Computed values

* TiRhCoPb (space group F-43m): HISS (remark: not the ground state) stiffness matrix element C44 80.80 GPa, largest single-site spin moment (m_max) 1.884 Bohr magnetons, Poisson's ratio ν_H in the Hill approximation 0.352, speed of sound (longitudinal, polycrystalline) 4.689 km s⁻¹, isotropic aggregate V_S 2.240 km s⁻¹, Debye characteristic temperature from elastic data 300.1 K
* ordered Sc3Mg0.5Zn0.5O (space group Fm-3m, #225), +1.6% biaxial strain in the (110) plane, other dimensions held: HSEsol calculated VBM–CBM gap 0.0 eV
* trirutile zinc tantalate: WC (remark: doubtful: it includes the strain energy of another functional's geometry) formation energy -2.6 eV/atom
* silver(II) fluoride (space group Cmce, #64), +1.5% biaxial strain in the (010) plane, other dimensions held: r2SCAN+D3(BJ) calculated VBM–CBM gap 0.0 eV [observed: unstrained AgF2 (alpha-AgF2, Pbca): band gap 2.2 eV (ceramic, spectroscopic ellipsometry)]
* Hf2Mn (space group I4/mmm), on the lattice of Ta2Mn: LAK DOS near E_F (about ±0.2 eV) 0.951 states/eV per atom, average electron speed at the Fermi level 3.421 10⁵ m/s
* Ta2TiSiC4 (space group P3m1, #156): GGA-PBEsol formation energy 0.0 eV/atom
* YHfTaO6 (space group P-31c, #163): vdW-DF-cx formation energy -3.6 eV/atom
* Cr4ZrSe8 (space group P-3m1, #164), no spin: GGA-PBEsol DOS near E_F (about ±0.4 eV) 1.246 states/eV per atom, ΔE vs. ferromagnetic start 526.9 meV per Cr atom
* CdHg3Te4 (space group Pmn21), -0.75% biaxial strain in the (001) plane: PET-OMAD-S (machine-learned potential) volume per atom 34 Å³/atom
* PtZr3S6Se2 (space group R-3m, #166), +1.6% uniaxial strain along [0001], other dimensions held: GFN1-xTB (tight binding) E_strained − E_unstrained 0.673 meV/atom, tension-positive uniaxial stress 0.630 GPa
* dicobalt boride (space group I4/mcm, #140), +2.4% biaxial strain in the (001) plane: r²SCAN DOS near E_F (about ±0.2 eV) 0.652 states/eV per atom, near-E_F spin polarization -67.74 %, largest single-site spin moment (m_max) 1.484 Bohr magnetons [observed: unstrained Co2B (I4/mcm): ordered moment 0.764 μB (for Co, saturation magnetization)]
* Fe2PtNi3 (space group P4/mmm, #123): PET-OMat-S (machine-learned potential) lowest zone-center optical phonon frequency (negative if imaginary) 81.00 1/cm
* Ta4V5 (space group P-3m1, #164): r²SCAN (remark: without LO-TO splitting) highest phonon wavenumber at q = 0 (without LO–TO splitting) 229 1/cm
* Fe3Se4 (space group C2/m): WC net spin moment 0.4 μ_B/atom [observed: saturation moment per atom 0.1286 μB (powder, experimental value quoted from Lambert-Andron 1969)]
* B6As5Sb (space group Pm, #6), -3% biaxial strain in the (100) plane: sX-LDA calculated E_g^dir 1.271 eV
* URh2Pb2 (space group I4/mmm, #139): GGA-PBEsol DOS near E_F (about ±0.4 eV) 1.789 states/eV per atom, largest single-site spin moment (m_max) 2.596 Bohr magnetons
* ordered LaYO2I1.5Br0.5 (space group I4mm, #107): rev-vdW-DF2 m_e* 0.88 m_0
* Ge7Si6C3 (space group R3m, #160): rSCAN (remark: doubtful: it includes the strain energy of another functional's geometry) formation energy 0.4 eV/atom
* ordered Pb2Cu2Te0.5S0.5Se2 (space group P-1, #2), -2.4% biaxial strain in the (100) plane: r²SCAN volume per atom 23 Å³/atom
* PbZnSSe (space group R3m, #160), on the lattice of HgZnSSe: GGA-PBEsol hole conductivity effective mass (directional harmonic mean) 0.921 m_0
* K2PdS2 (space group Cmc21, #36): HSE calculated E_g^dir 2.745 eV, median optical excitation energy 6.158 eV
* C13H10N4O5 (space group C2, #5), at 1 GPa: r2SCAN+D3(BJ) calculated VBM–CBM gap 2.0 eV
* Pb3Sn2SSe4 (space group R3m, #160): r²SCAN cell parameter a 4.295 Å, unit-cell parameter c 52.63 Å, density ρ 7.151 g cm⁻³, average nearest-neighbor distance ⟨d_NN⟩ 3.017 Å, smallest first-neighbour distance of selenium 3.013 Å, longest Se–neighbour distance in the first coordination sphere 3.083 Å
* CFN (space group Imm2, #44), at 3 GPa: LDA volume per atom 12 Å³/atom